At the PBEsol level, ordered Ga0.5Al0.5 [Cm] (under +4.5% shear between [001] and [010]) shows a N(E) within ~0.2 eV of E_F of 0.387 states/eV per atom, an E_strained − E_unstrained of 2.822 meV atom⁻¹ and a shearing stress of 0.952 GPa.

According to PBE+SOC, ordered W0.5Mo0.5N [Pmm2] has a N(E) within ~0.2 eV of E_F of 0.510 states/eV per atom and an average electron speed at the Fermi level of 5.470 10⁵ m/s.

At the HSE06@PBE level, Ca2WTeO8 [I-4] shows a calculated band-gap energy of 4.79 eV.

At the PBE level, tritin tetranitride (Sn3N4) [I-43d] shows an incompressibility of 82 GPa. When Sn3N4 (γ, spinel, Fd-3m) is measured, the bulk modulus is 149 GPa (equation of state).

According to SevenNet-0 (machine-learned potential), SrPbHf2O6 [Amm2] has a G_VRH of 74.94 GPa, a VRH-averaged elastic modulus E of 188.8 GPa, a Poisson's ratio (Voigt–Reuss–Hill average) of 0.259, a longitudinal wave velocity of the polycrystalline aggregate of 5.133 km s⁻¹, a polycrystalline transverse sound velocity of 2.926 km s⁻¹ and a θ_D from the mean sound velocity of 399.9 K.

At the PBE level, ZnO [F-43m] (+0.8% uniaxial strain along [111]) shows a cell volume per atom of 12.4 Å3/atom. In experiments on unstrained ZnO (P63mc), the volume is 11.80 Å³/atom (diffraction).

According to PBE, ordered Al0.5Ga0.5Sb [P-4m2] has a calculated direct gap E_g,dir of 0.341 eV.

According to PET-OMat-S (machine-learned potential), MnFeNi6 [P4/mmm] (+1% biaxial strain in the (001) plane) has a cell volume per atom of 11.2 Å3/atom.

According to r²SCAN, HfTiTaN3 [P3m1] has a N(E) within ~0.2 eV of E_F of 0.359 states/eV per atom.

According to HSE06, ordered W0.5Mo0.5S2 [P-6m2] has a calculated band-gap energy of 1.33 eV. As measured, W0.5Mo0.5S2 (alloy, P63/mmc) has a band gap of 1.4 eV (photoluminescence at ambient conditions).

According to PBEsol, GaBN2 [R3m] (external pressure of 20 GPa) has a frequency of the lowest Γ-point optical mode (negative values denote imaginary frequencies) of 257.7 cm⁻¹.

At the PBEsol level, ordered Hf0.25Zr0.5Ti0.25O2 [P-4m2] (remark: doubtful) shows a directional harmonic mean hole mass ⟨1/m_h*⟩⁻¹ of 1.540 m_e.

According to PBE0@PBE, YAlO3 [R-3c] (+1.5% biaxial strain in the (0001) plane) has a calculated direct gap E_g,dir of 7.590 eV.

At the LDA level, Sn2PtS6 [P-3m1] shows a stiffness matrix element C33 of 35.23 GPa, a stiffness matrix element C44 of 20.24 GPa and a Poisson's ratio (Voigt–Reuss–Hill average) of 0.250.

At the PBE level, Hf2Ti5IrSi8 [Pm] (+1.2% biaxial strain parallel to (010)) shows a N(E) within ~0.4 eV of E_F of 0.495 states/eV per atom.

According to PBEsol, cadmium monoxide (CdO) [Fm-3m] (external pressure of 6 GPa) has a length of lattice vector a of 4.629 angstrom, a calculated density of 8.601 g/cm³, an average nearest-neighbor distance ⟨d_NN⟩ of 2.314 angstrom, a shortest Cd nearest-neighbour distance of 2.314 angstrom, a maximum distance from Cd to its first-shell neighbors of 2.314 angstrom and a (V − V_0)/V_0 of -3.647 %. Measurements on CdO (Fm-3m) at ambient pressure find a = 4.695 Å (298 K). Measurements on CdO (halite, Fm-3m) at ambient pressure find a density of 8.27 g/cm³ (calculated from molar volume).